| crystal | symmetry | case | lab value | theory | remark | result |
|---|---|---|---|---|---|---|
| LiBeSb | P4/nmm | - | - | LDA | - | bulk modulus 45 GPa |
| CsVBr₃ | P6₃/mmc | - | ordered moment = 1.8 μB (CsNiCl3 type, for V, extrapolated to 0 K, neutron diffraction) | GGA-PBEsol | - | largest spin moment on one atom 2.586 μB |
| TiSiC₂ | P3m1 | +1.5% uniaxial deformation along [112̄0] | - | LDA | doubtful: the k-points may have missed a band edge, or a crossing of bands | hole mass (harmonic mean over directions) 0.372 m_e |
| hcp titanium | - | at 3 GPa | Ti (P63/mmc) at ambient pressure: volume = 17.66 Å³/atom (diffraction) | GFN1-xTB (tight binding) | - | volume 18 Å³ per atom |
| Ta₂WN₃ | P6̄m2 | - | - | r²SCAN+rVV10 | - | density of states within about 0.2 eV of the Fermi level 0.356 states/eV per atom |
| LiF | Fm-3m | +1% biaxial strain in the (111) plane | - | SCAN | - | mean electron effective mass 0.86 electron masses |
| B2 YZn | Pm3̄m | -3% uniaxial deformation along [001] | - | GGA-PBEsol | - | density of states within about 0.2 eV of the Fermi level 1.134 states/eV per atom; mean Fermi velocity 2.868 10⁵ m/s; Drude plasma energy (mean over directions) 3.933 eV; Drude plasma energy (in the basal plane) 4.124 eV; Drude plasma energy (along c) 3.520 eV; resistivity times mean free path, ρλ (mean over directions) 11.60 10⁻¹⁶ Ω m² |
| CsRb3F4 | Pm-3m | - | - | GGA-PBEsol | - | volume 23 Å³ per atom |
| magnesium monoxide | Fm3̄m | +2.25% shear deformation between [001] and [110] | unstrained MgO (magnesia, Fm-3m): band gap = 7.8 eV | r²SCAN+rVV10 | - | calculated smallest direct gap 5.652 eV |
| Li₃In₂ | R3̄m | - | - | GGA-PBEsol | - | resistivity at 300 K 11 μΩ cm |
| gallium(III) antimonide-I | - | (001) in-plane biaxial strain of -1.2% | - | GGA-PBEsol | - | volume 28 Å³ per atom |
| antifluorite diiridium phosphide | - | - | bulk modulus = 306 GPa (cubic anti-fluorite (CaF2-type), 300 K, synchrotron powder XRD in diamond anvil cell) | GGA-PBEsol | - | bulk modulus 307 GPa |
| cubic lithium iodide | - | +2% uniaxial deformation along [001] | unstrained LiI (Fm-3m): volume = 27.00 Å³/atom (diffraction) | r²SCAN | - | volume 28 Å³ per atom |
| NiCuAl | I4mm | - | - | LAK | - | resistivity times mean free path, ρλ (in the basal plane) 7.193 10⁻¹⁶ Ω m²; resistivity times mean free path, ρλ (along c) 7.741 10⁻¹⁶ Ω m² |
| B2 ScRu | Pm3̄m | - | volume = 16.43 Å³/atom (diffraction) | PET-OMAD-S (machine-learned potential) | - | volume 16 Å³ per atom |
| β-elemental tin | I4₁/amd | (001) in-plane biaxial strain of +1.6% | unstrained Sn (beta, tetragonal, I41/amd): a = 5.831, c = 3.182 Å; unstrained Sn (white tin, I41/amd): density = 7.3 g/cm³ (293 K) | GGA-PBEsol | - | lattice constant a 5.911 Å; lattice constant c 3.124 Å; density 7.224 g/cm³; mean distance to the nearest neighbour 3.057 Å; shortest distance from Sn to its first shell of neighbours 3.057 Å; longest distance from Sn to its first shell of neighbours 3.124 Å |